Calculated properties

Compound	Space group	experiment	Functional	Volume [Å3/atom]
chalcopyrite copper indium telluride	-	volume = 29.33 Å³/atom (diffraction)	HSE06 hybrid DFT	30.6
Na3VO4	Pmn21	-	r2SCAN meta-GGA	14.6